Compound; Symmetry; System; Functional; Remark; Result; experiment
MgFePd6; P4/mmm; +2% biaxial strain in the (001) plane; DFT (LDA); -; "density of states within about 0.2 eV of the Fermi level 0.904 states/eV per atom; spin polarisation near the Fermi level -6.80 %; largest spin moment on one atom 3.067 μB; magnetocrystalline anisotropy (positive for an easy axis) -0.019 meV/atom; magnetocrystalline anisotropy per volume (positive for an easy axis) -0.204 MJ/m³; orbital moment of the most magnetic element 0.083 μB"; -
Nb1 Ni1 Ta1; P4/nmm; -; DFT-PBEsol; -; "elastic constant C33 326.3 GPa; elastic constant C44 67.88 GPa; Poisson's ratio (Hill average) 0.353; longitudinal speed of sound in a polycrystal 4.966 km/s; transverse speed of sound in a polycrystal 2.364 km/s; elastic Debye temperature 319.9 K"; -
In3 S6 Sc1; R3̄; +0.5% equibiaxial strain in (101̄0); DFT-r2SCAN; -; mean electron mass 0.19 electron masses; -
Al1 Fe3 Ge2; P6/mmm; -; DFT-r2SCAN; -; net moment 0.99 μB per atom; -
In3 La3 S4 Se2; P1; -; DFT-HSE06; -; theoretical smallest direct gap 1.645 eV; -
rock-salt ZnS; Fm3̄m; -1.6% equibiaxial strain in (001); DFT-r2SCAN; -; "density of states within about 0.2 eV of the Fermi level 0.082 states/eV per atom; energy relative to the unstrained cell 4.554 meV/atom; mean in-plane stress, positive in tension -2.888 GPa"; -
Ag4Au4Al; Cm; +2% biaxial strain in the (001) plane, other dimensions held; DFT-r2SCAN; -; "mean distance to the nearest neighbour 2.818 Å; shortest distance from Ag to its first shell of neighbours 2.811 Å; longest distance from Ag to its first shell of neighbours 3.047 Å"; -
Co2 In1 Ni2 U1; Pm; -; DFT-r2SCAN; -; theoretical band gap 0.00 eV; -
CsCl-type SrTe; Pm-3m; at 1 GPa; DFT-r2SCAN; -; "hole mass (harmonic mean over directions) 0.274 m_e; median energy of the optical transitions 4.808 eV"; -
Rh6Zn3Al2Ga; Cmmm; -; DFT-PBEsol; -; "density of states within about 0.4 eV of the Fermi level 0.296 states/eV per atom; shear modulus (Hill average) 101.3 GPa; Young's modulus (Hill average) 261.4 GPa; Poisson's ratio (Hill average) 0.291; longitudinal speed of sound in a polycrystal 5.895 km/s; transverse speed of sound in a polycrystal 3.202 km/s"; -
wurtzite-stannite Cu₂HgGeS₄; -; +2.25% equibiaxial strain in (010); TPSSh; -; theoretical band gap 0.81 eV; unstrained Cu2HgGeS4 (high-temperature orthorhombic, Pmn21): band gap 1.6 eV
Ba1 Bi1 Cu1 S2 Se1; Cmcm; -; SCAN0; -; theoretical band gap 2.98 eV; -
Au3 Cu1 O8 Rb4; Cm; at a pressure of 0.5 GPa; DFT-r2SCAN; -; volume 20.7 Å³ per atom; -
Ag1 Cu1 Mg3 Y3 Zn1; P6̄; -; PET-OMat-S (machine-learned potential); without LO-TO splitting; top optical phonon 251 cm⁻¹; -
Fe5 Pb1; P4/mmm; AFM, alternating (110) planes; DFT-HSE06; -; "density of states within about 0.4 eV of the Fermi level 0.397 states/eV per atom; largest spin moment on one atom 3.119 μB"; -
Au1 Cu1 Lu2; Pmc2₁; -; DFT-HSE06; -; volume 21.9 Å³ per atom; -
Ag2Si3; P-3m1; -; PET-OMAD-S (machine-learned potential); -; "shear modulus (Hill average) 23.75 GPa; Young's modulus (Hill average) 65.30 GPa; elastic constant C11 125.3 GPa; elastic constant C12 64.71 GPa; elastic constant C13 73.19 GPa; elastic constant C33 107.8 GPa"; -
ordered CBr₀.₅I₀.₅; C2/c; -; GLLB-SC; -; theoretical smallest direct gap 2.234 eV; -
In2 S1 Te2; C2/m; -; mBEEF; doubtful: it includes the strain energy of another functional's geometry; energy of formation -0.45 eV per atom; -
PbCd3S4; Pm; -; DFT-HSE06; -; "shortest distance from S to its first shell of neighbours 2.535 Å; longest distance from S to its first shell of neighbours 2.906 Å"; -
ordered CdMnS₀.₅Se₁.₅; P1; under uniaxial strain of +2.4% in the [001] direction, other dimensions fixed; PBEsol+DMFT; -; "largest lasting moment of a d shell in the paramagnet 4.830 μB; largest instantaneous moment of a d shell 4.848 μB"; -
Cu1 S2 Y1; P3m1; -; SevenNet-l3i5 (machine-learned potential); -; volume 20.4 Å³ per atom; Cu1 S2 Y1 (Pnma): volume 21.06 Å³/atom (diffraction)
Ga1 Ni1 Pt1 Rh1; F4̄3m; +0.75% equibiaxial strain in (110); DFT-PBEsol; -; "density 13.36 g/cm³; mean distance to the nearest neighbour 2.568 Å; shortest distance from Rh to its first shell of neighbours 2.567 Å; longest distance from Rh to its first shell of neighbours 2.597 Å; strain normal to the (110) plane -0.712 %"; -
HgZn4S3Se2; Imm2; -1.2% biaxial strain in the (100) plane; DFT-HSE06; -; "lattice constant a 4.011 Å; lattice constant b 3.925 Å; lattice constant c 27.97 Å; density 5.402 g/cm³; mean distance to the nearest neighbour 2.400 Å; shortest distance from Zn to its first shell of neighbours 2.350 Å"; -